DFT results

Cs2HgF4 (space group I4/mmm) by r²SCAN, of the electrons alone, at long wavelengths => index of refraction 1.597, birefringence 0.025
post-perovskite sodium trifluorozincate (space group Cmcm) by r²SCAN, of the electrons alone, at long wavelengths => index of refraction 1.480, birefringence 0.043 [lab value: NaZnF3 (Pnma): refractive index 1.44 (powder, at 589 nm, grain immersion in white light)]
SrCaZr2O6 (space group P42mc) by PBEsol, of the electrons alone, at long wavelengths => index of refraction 2.159, birefringence 0.013
KNa2(IO3)3 (space group P3c1) by r²SCAN, of the electrons alone, at long wavelengths => index of refraction 1.801, birefringence 0.098
BaAc2BeO5 (space group I4/mcm) by PBEsol, of the electrons alone, at long wavelengths => index of refraction 2.150, birefringence 0.068
Sr4As2O (space group I4/mmm) by r²SCAN, of the electrons alone, at long wavelengths => index of refraction 2.589, birefringence 0.089
BaCu2Te2 (space group Pnma) by r²SCAN, of the electrons alone, at long wavelengths => index of refraction 3.214, birefringence 0.201
BiScO2S (space group P3m1) by r²SCAN, of the electrons alone, at long wavelengths => index of refraction 2.750, birefringence 0.096
ScCl3 (space group R-3) by r²SCAN, of the electrons alone, at long wavelengths => index of refraction 1.749, birefringence 0.168
strontium magnesium niobate (space group P-3m1) by r²SCAN, of the electrons alone, at long wavelengths => index of refraction 2.060, birefringence 0.034
sodium magnesium orthophosphate (space group I-4) by r²SCAN, of the electrons alone, at long wavelengths => index of refraction 1.474, birefringence 0.005
3R-CuRhO2 by r²SCAN, of the electrons alone => index of refraction 3.118, birefringence 0.273
strontium thiocyanate (space group C2/m) by r²SCAN, of the electrons alone, at long wavelengths => index of refraction 1.759, birefringence 0.445
Ag3YCl6 (space group R-3) by r²SCAN, of the electrons alone => index of refraction 1.877, birefringence 0.083
dipotassium tetratungstate (space group P6) by r²SCAN, of the electrons alone, at long wavelengths => index of refraction 2.099, birefringence 0.007
KCa(CO3)F (space group P-6m2) by r²SCAN, of the electrons alone, at long wavelengths => index of refraction 1.527, birefringence 0.116
PbGe2Br3Cl3 (space group P1) by r²SCAN, of the electrons alone, at long wavelengths => index of refraction 2.109, birefringence 0.359
dirubidium tungstate (space group Cmcm) by r²SCAN, of the electrons alone, at long wavelengths => index of refraction 1.562, birefringence 0.008
Hf3F11 (space group C2) by r²SCAN, of the electrons alone, at long wavelengths => index of refraction 1.806, birefringence 0.214
potassium hexafluoroplumbate(IV) (space group P-3m1) by r²SCAN, of the electrons alone, at long wavelengths => index of refraction 1.491, birefringence 0.028
ordered LiBa0.75Sr0.25F3 (space group Im-3m) by PBEsol, of the electrons alone, at long wavelengths => index of refraction 1.625, birefringence 0.000
Na2HfF6 (space group P-3m1) by r²SCAN, of the electrons alone, at long wavelengths => index of refraction 1.407, birefringence 0.004
α-zinc diphosphide by r²SCAN, of the electrons alone, at long wavelengths => index of refraction 3.006, birefringence 0.116 [lab value: refractive index 3.115 (single crystal, at 632.8 nm, along c, 293 K)]
OsSi4P4 (space group P1) by r²SCAN, of the electrons alone, at long wavelengths => index of refraction 3.630, birefringence 0.105